Simulation summary

Sn2La6Te3S in P-1 | LDA | near-Fermi-level density of states (DOS, window half-width ≈ 0.4 eV): 0.406 states/eV per atom
Sn2Ni2BaO7 in I4/mmm, neutral tin vacancy (VSn), 24-atom cell | HSE06 (remark: not the ground state) | near-Fermi-level density of states (DOS, window half-width ≈ 0.4 eV): 0.058 states/eV per atom | spin polarization around the Fermi energy: 54.94 % | total magnetic moment per cell: 4 Bohr magnetons | largest local magnetic moment (spin contribution): 1.052 Bohr magnetons
TiTa2 in P63/mmc | PBEsol | near-Fermi-level density of states (DOS, window half-width ≈ 0.4 eV): 1.174 states/eV per atom
InTi6Sb2 in P-62m, bismuth replacing antimony (BiSb), 25% Bi | r²SCAN | near-Fermi-level density of states (DOS, window half-width ≈ 0.4 eV): 0.720 states/eV per atom
D03 Fe3Ge | rVV10 | near-Fermi-level density of states (DOS, window half-width ≈ 0.4 eV): 0.935 states/eV per atom | spin polarization around the Fermi energy: -6.08 % | largest local magnetic moment (spin contribution): 2.514 Bohr magnetons; vs experimental value: Fe3Ge (Pm-3m): ordered moment = 2.2 μB (for Fe, by magnetisation measurements)
D024 Pt3Ti, beryllium replacing platinum (BePt) (site 2 of 2), 1 in 24 | r2SCAN+SOC | near-Fermi-level density of states (DOS, window half-width ≈ 0.4 eV): 0.520 states/eV per atom
Hf5ZnSb3 in P63/mcm, neutral Zn interstitial, 36-atom cell | optPBE-vdW | near-Fermi-level density of states (DOS, window half-width ≈ 0.4 eV): 0.471 states/eV per atom
SnInAu in Cm | HSE06 | near-Fermi-level density of states (DOS, window half-width ≈ 0.4 eV): 0.325 states/eV per atom
Ni35Si in P-6m2 | PBEsol | near-Fermi-level density of states (DOS, window half-width ≈ 0.4 eV): 1.573 states/eV per atom | spin polarization around the Fermi energy: -63.88 % | largest local magnetic moment (spin contribution): 0.687 Bohr magnetons
theta-CuAl2, niobium replacing copper (NbCu), 12.5% Nb | r²SCAN | near-Fermi-level density of states (DOS, window half-width ≈ 0.4 eV): 0.363 states/eV per atom
Sc5FeZn4 in P4/mmm, Al substituting for Zn (next to 8 Sc and 6 Zn), 1 in 16 | LDA | near-Fermi-level density of states (DOS, window half-width ≈ 0.4 eV): 0.855 states/eV per atom
Au10Pd2Ca in P-1, neutral gold vacancy (VAu) (10-fold site), 26-atom cell | r²SCAN | near-Fermi-level density of states (DOS, window half-width ≈ 0.4 eV): 0.352 states/eV per atom
AlCu3Ti4 in P4mm, neutral titanium vacancy (VTi) (site 4 of 4), 32-atom cell | r²SCAN | near-Fermi-level density of states (DOS, window half-width ≈ 0.4 eV): 0.585 states/eV per atom
Ti3Ru8Al5 in I4mm | r²SCAN | near-Fermi-level density of states (DOS, window half-width ≈ 0.4 eV): 0.645 states/eV per atom
Mo2Nb2TaSi10 in Fmmm | optB88-vdW | near-Fermi-level density of states (DOS, window half-width ≈ 0.4 eV): 0.288 states/eV per atom
V5Ba5O14 in P-3m1, tantalum replacing vanadium (Ta_{V}) (site 2 of 3), 1 in 5 | LDA | near-Fermi-level density of states (DOS, window half-width ≈ 0.4 eV): 0.380 states/eV per atom | spin polarization around the Fermi energy: 46.47 % | total magnetic moment per cell: 4.747 Bohr magnetons | largest local magnetic moment (spin contribution): 1.476 Bohr magnetons